Simulation summary

Q: What does r2SCAN-L give for Ga1 Mg2 Si1 (Amm2)?
A: The volume is 18.9 Å³/atom.

Task: estimate the DFT (r2SCAN) result for Au2 Si2 Y1 (I4/mmm).
Answer: volume 18.4 Å³/atom

Q: What does MACE-MPA-0 (machine-learned potential) give for Ca1 Ge1 (Cmcm) (+1.5% (001) biaxial strain)?
A: The volume is 25.5 Å³/atom.

Q: What does HSE12s give for Pb2 S3 Sn1 (Immm)?
A: The volume is 25.8 Å³/atom.

Q: What does PET-OMat-S (machine-learned potential) give for Cd1 Mg1 Te2 (Pmn2_1)?
A: The volume is 35.4 Å³/atom.

Task: estimate the r2SCAN+rVV10 result for NiMoO3 (R-3) (-2% biaxial strain in the (0001) plane).
Answer: volume 9.9 Å³/atom

Q: What does DFT (PBEsol) give for Nb8Ni3Ru (C2/m) (-1% biaxial strain in the (001) plane)?
A: The volume is 15.3 Å³/atom.

Q: What does DFT (PBEsol) give for Ca1 In2 Sn2 (P-3m1)?
A: The volume is 28.8 Å³/atom.

Task: estimate the DFT (r2SCAN) result for MnCo2FeN (P4/mmm).
Answer: volume 10.8 Å³/atom

Q: What does hybrid DFT (HSE06) give for C2 Hf2 Nb1 Ti1 (Pm)?
A: The volume is 15.0 Å³/atom.

Task: estimate the PET-OMat-S (machine-learned potential) result for SiGe (P-3m1) (-0.75% biaxial strain in the (0001) plane).
Answer: volume 21.7 Å³/atom

Q: What does DFT (PBEsol) give for In1 Ta8 (I4/mmm)?
A: The volume is 18.0 Å³/atom.

Task: estimate the r2SCAN+rVV10 result for CdP2 (P-3m1).
Answer: volume 21.7 Å³/atom
As measured, CdP2 (Pna21) has a volume of 23.07 Å³/atom (diffraction).

Task: estimate the DFT (r2SCAN) result for Cs1 Cu1 Te1 (P2_1/m).
Answer: volume 42.5 Å³/atom

Task: estimate the DFT (PBEsol) result for Ba2 O3 Sr1 (Cmcm) (external pressure of 4.5 GPa).
Answer: volume 17.8 Å³/atom

Task: estimate the DFT (LDA) result for Al3 N2 P1 (I-4m2).
Answer: volume 12.9 Å³/atom

Task: estimate the DFT (r2SCAN) result for SnPb5S6 (P-31m).
Answer: volume 26.6 Å³/atom

Q: What does DFT (LDA) give for Al1 Mg1 Sr1 Zn1 (F-43m) (external pressure of 1.5 GPa)?
A: The volume is 21.2 Å³/atom.

Q: What does r2SCAN-L give for Au1 Ba1 O2 (C2/m)?
A: The volume is 18.1 Å³/atom.

Task: estimate the optB88-vdW result for Bi1 F6 Li1 Zn1 (P3).
Answer: volume 12.0 Å³/atom

Task: estimate the SevenNet-l3i5 (machine-learned potential) result for Ca1 La1 O6 Ti2 (R32).
Answer: volume 12.0 Å³/atom

Q: What does DFT (r2SCAN) give for H1 S1 Y1 (P-6m2) (+1.6% (11-20) biaxial strain)?
A: The volume is 15.5 Å³/atom.

Task: estimate the r2SCAN+SOC result for MoIrGeSi (P4mm).
Answer: volume 14.0 Å³/atom

Q: What does DFT (PBEsol) give for Al1 Ta1 Zr1 (Cmme)?
A: The volume is 18.6 Å³/atom.

Q: What does DFT (r2SCAN) give for AlB2N3 (P3m1) (+1% uniaxial strain along [11-20])?
A: The volume is 7.4 Å³/atom.

Task: estimate the DFT (LDA) result for Li2Ca2PAs (P-6m2).
Answer: volume 18.8 Å³/atom

Q: What does r2SCAN+D3(BJ) give for Ga2AlB2Sb5 (Cm)?
A: The volume is 23.9 Å³/atom.

Q: What does SevenNet-0 (machine-learned potential) give for Ca1 Mo1 N2 (P6_3/mmc)?
A: The volume is 10.7 Å³/atom.

Task: estimate the DFT (r2SCAN) result for Ba2 H2 Se1 (I4/mmm).
Answer: volume 24.3 Å³/atom

Task: estimate the r2SCAN+D3(BJ)-ATM result for Bi1 Cs2 F5 O1 (I4mm).
Answer: volume 22.0 Å³/atom

Task: estimate the MACE-MPA-0 (machine-learned potential) result for V8Cr3W (C2/m).
Answer: volume 13.2 Å³/atom

Task: estimate the PET-MAD-S 1.6 (machine-learned potential) result for Ta2NbW3C4 (Pm).
Answer: volume 12.1 Å³/atom